Computed values

| Crystal | Space group | Case | Theory | Remark | Result | observed |
|---|---|---|---|---|---|---|
| Cr-Pd-Cu compound CrPd₅Cu₂ | I4/mmm | in the CrNi₅Cu₂ lattice | MACE-MPA-0 (machine-learned potential) | - | C44 213.1 GPa; ν (Hill average) 0.374; longitudinal sound speed in the polycrystalline material 7.226 km s⁻¹; transverse sound velocity v_t of the polycrystalline aggregate 3.244 km s⁻¹; Debye characteristic temperature from elastic data 485.4 K | - |
| AuPTe₂ | Pm | - | vdW-DF3-opt2 | - | D(E) averaged from about 0.2 eV below to about 0.2 eV above E_F 0.369 states/eV per atom; average band velocity magnitude at E_F 5.142 10⁵ m/s | - |
| indium phosphide (InP) | - | sheared by +4.5% between the [001] and [110] axes | HSE06 | - | computed bandgap energy 1.23 eV | unstrained InP (cubic (-43m), F-43m): band gap 1.35 eV |
| CsHgScF6 | P312 | - | r2SCAN | - | mean atomic volume 21.0 A^3/atom | - |
| Fe-Pt-Ga compound FePt₂Ga | P4/mmm | - | r2SCAN | - | formation enthalpy -0.45 eV/atom | - |
| CsBH₂F₂ | P1 | - | PBEsol | - | mean atomic volume 17.1 A^3/atom | - |
| ordered Sn₀.₂Ge₀.₄Si₀.₄ | Imm2 | +1.5% axial strain in the [100] direction | LAK | - | computed bandgap energy 0.37 eV | - |
| SiSb₂Te₄ | R3̄m | R3̄m-ordered, unlike-pair fraction 20% | HSE06 | - | computed bandgap energy 0.00 eV | - |
| Pd6CoIn2 | C2/m | on the lattice of Pd6AuIn2 | PBEsol | - | mean nearest-neighbour distance 2.688 Å; mean distance between the cobalt site and the 14 closest atoms 2.919 Å | - |
| ordered InSe₀.₅S₀.₅ | P2₁/m | - | LDA | - | conduction-band effective mass 0.09 m0 | - |
| Au-Al compound Au₅Al | Pmmn | - | PBEsol | without LO-TO splitting | highest phonon wavenumber at q = 0 (without LO–TO splitting) 268 cm-1 | - |
| Sr-La-Ga compound SrLaGa₈ | C2/m | - | MACE-MPA-0 (machine-learned potential) | - | lowest optical-branch frequency at the BZ center (negative for an imaginary mode) 25.79 cm-1 | - |
| Pd-Ni-Ga compound Pd₂NiGa | P4/mmm | - | LDA | - | D(E) averaged from about 0.2 eV below to about 0.2 eV above E_F 0.990 states/eV per atom; average band velocity magnitude at E_F 2.637 10⁵ m/s; largest local magnetic moment (spin contribution) 0.000 Bohr magnetons | - |
| ScHf2NbO8 | I-4m2 | on the lattice of AlHf2NbO8 | r2SCAN | - | conduction-band effective mass 1.14 m0 | - |
| copper tantalum oxide (CuTa₂O₆) | Cmmm | - | SevenNet-l3i5 (machine-learned potential) | - | formation enthalpy -2.24 eV/atom | - |
| α-Ta2C | P-3m1 | - | r2SCAN | - | cell parameter a 3.114 Å; length of lattice vector c 4.945 Å; density ρ 14.95 g/cm3; mean nearest-neighbour distance 2.192 Å; d_min(C–first shell) 2.192 Å; longest center-to-vertex distance in the C coordination polyhedron 2.192 Å | a = 3.091 Å (α, hexagonal), density 15.04 g/cm³ (X-ray) |
| Bi₂PS₂ | C2/m | - | r2SCAN | - | formation enthalpy -0.25 eV/atom | - |
| wurtzite InSb | - | - | revTPSS | - | mean atomic volume 35.1 A^3/atom | InSb (F-43m): volume 33.98 Å³/atom (diffraction) |
| Ti-V-Cr compound TiV₃Cr₈ | P4̄m2 | - | PET-OMat-S (machine-learned potential) | without LO-TO splitting | highest phonon wavenumber at q = 0 (without LO–TO splitting) 454 cm-1 | - |
| K5AgO2Se | P4/mmm | - | r2SCAN+rVV10 | - | conduction-band effective mass 1.10 m0 | - |
| ordered Ba₀.₅Sr₀.₅ZrO₃ | R3m | pressurized to 5 GPa | MS0 | - | computed min. direct gap 3.930 eV | - |
| NaLiSnTeO₆ | R3 | - | r2SCAN | - | energy at which optical absorption first reaches 10 per micrometre 4.505 eV; spectral reflectance at 589 nm 8.907 %; index of refraction n for 589 nm light 1.851; k at 589 nm 0.000; index of refraction n for 193 nm light 1.941; k at 193 nm 0.265 | - |
| CaMn₃SiGe₃O₁₂ | R3̄ | - | HSE06 | not the ground state | computed bandgap energy 2.75 eV | - |
| Nb-Ru-Ir-Cu compound NbRuIrCu | Pmmm | +1.2% (001) biaxial strain | vdW-DF | - | D(E) averaged from about 0.2 eV below to about 0.2 eV above E_F 0.989 states/eV per atom; average band velocity magnitude at E_F 2.773 10⁵ m/s; strain energy per atom 3.847 meV/atom; average in-plane stress (σ_xx + σ_yy)/2 (tensile > 0) 3.501 GPa | - |